First-principles data

According to PBEsol, RbPbI2Br [P4/mmm] has a bulk modulus of 19 GPa.
According to PBE+U, RbMnAsO4 [Pnma] has a lattice constant a of 9.337 angstrom, a cell parameter along the b axis of 5.852 angstrom and a lattice parameter c of 10.38 angstrom.
In experiments on BaTiO3 (Amm2), the volume is 12.85 Å³/atom (diffraction). At the MACE-MPA-0+D3(BJ) (machine-learned potential) level, orthorhombic BTO shows an atomic volume of 13.1 Å³ per atom.
At the r²SCAN level, Sc₂GaN₃ [No. 12] (remark: doubtful: it includes the strain energy of another functional's geometry) shows a heat of formation of -1.49 eV/atom.